## alpha-Mo$_{3}$Bi$_{2}$O$_{12}$
revPBE results
formation energy: -1.71 eV per atom

## orthorhombic ScGdS$_{3}$ (#62)
r2SCAN+D3 results
formation energy: -2.33 eV per atom

## monoclinic CdNa$_{2}$Ge$_{2}$S$_{6}$ (#9)
optB88-vdW results
formation energy: -0.74 eV per atom

## orthorhombic GaPd$_{2}$ (#62)
vdW-DF2 results
lattice constant a: 6.017 Å
lattice constant b: 4.160 Å
lattice constant c: 8.085 Å
measured: a = 5.493, b = 4.064, c = 7.814 Å (diffraction, on the paper's own axes)

## rhombohedral BiAgP$_{2}$Se$_{6}$ (#148)
PBE0 results
volume: 29.1 Å³ per atom
measured: volume = 25.30 Å³/atom (293 K, diffraction)

## Ni2Si (Pnma)
PBE results
volume: 11.0 Å³ per atom
measured: volume = 10.92 Å³/atom (diffraction)

## orthorhombic ZnYCsSe$_{3}$ (#63), geometry optimized at the r²SCAN+rVV10 level
QSGW with the vertex results
calculated least direct gap: 4.11 eV
measured: optical gap = 2.41 eV (orthorhombic, (010) face)

## hexagonal Mo$_{3}$Fe$_{2}$O$_{8}$ (#186)
r2SCAN results
cohesive energy: 5.64 eV per atom

## AlB2-type TaB$_{2}$ (#191)
r2SCAN+rVV10 results
volume: 9.1 Å³ per atom
measured: volume = 8.90 Å³/atom (diffraction)

## Cu2MnIn (Fm-3m)
revTPSS results
lattice constant a: 6.092 Å
measured: a = 6.187 Å (Cu2MnAl type)

## full-Heusler TiRu$_{2}$Si
AM05 results
calculated band gap: 0.00 eV
measured: band gap = 0.24 eV (polycrystal)

## tetragonal YNaTe$_{4}$O$_{10}$ (#133)
SCAN results
lattice constant a: 8.959 Å
lattice constant c: 13.363 Å
measured: a = 8.934, c = 13.485 Å (298 K, diffraction)

## Ba3P3O10Cl (Pca21)
RPBE results
formation energy: -2.56 eV per atom

## hexagonal Mn$_{2}$Ti (#194)
rVV10 results
volume: 12.8 Å³ per atom
measured: volume = 13.38 Å³/atom (diffraction)

## AlB2-type MgB$_{2}$ (#191)
revTPSS results
formation energy: -0.15 eV per atom
measured: formation enthalpy = -0.178 eV/atom (calorimetry)

## perovskite FeYO$_{3}$
PBE+U results
spin moment of Fe: 3.83 μB

## monoclinic SnBaS$_{2}$ (#14)
B3LYP results
calculated band gap: 2.64 eV
measured: band gap = 2.4 eV (monoclinic)

## skutterudite RhSb$_{3}$
HSEsol results
elastic constant C33: 220 GPa
elastic constant C44: 58.1 GPa
elastic constant C66: 58.1 GPa

## ZB GaAs
optB86b-vdW results
elastic constant C33: 103 GPa
elastic constant C44: 53.3 GPa
elastic constant C66: 53.3 GPa
measured: C44 = 59.5 GPa (cubic)

## trigonal CaI$_{2}$ (#164)
r2SCAN results
lattice constant a: 4.518 Å
lattice constant c: 7.250 Å
measured: a = 4.48 Å (CdI2 type)

## LiBaF3 (Pm-3m)
HSE06+D3 results
formation energy: -3.75 eV per atom

## stibnite (Sb$_{2}$S$_{3}$)
LDA results
longitudinal speed of sound: 3.63 km/s
transverse speed of sound: 2.05 km/s
Debye temperature: 233 K
measured: Debye temperature = 310 K (orthorhombic)

## tetragonal Ni$_{2}$LuB$_{2}$C (#139)
AM05 results
longitudinal speed of sound: 5.96 km/s
transverse speed of sound: 3.00 km/s
Debye temperature: 454 K
measured: Debye temperature = 360 K (calorimetric, specific heat)

## monoclinic Ca$_{4}$GdO$_{10}$B$_{3}$ (#8)
optB86b-vdW results
lattice constant a: 8.073 Å
lattice constant b: 16.017 Å
lattice constant c: 3.544 Å
cell angle β: 101.17 degrees
measured: a = 8.105, b = 16.032, c = 3.56 Å (295 K, powder XRD, on the paper's own axes)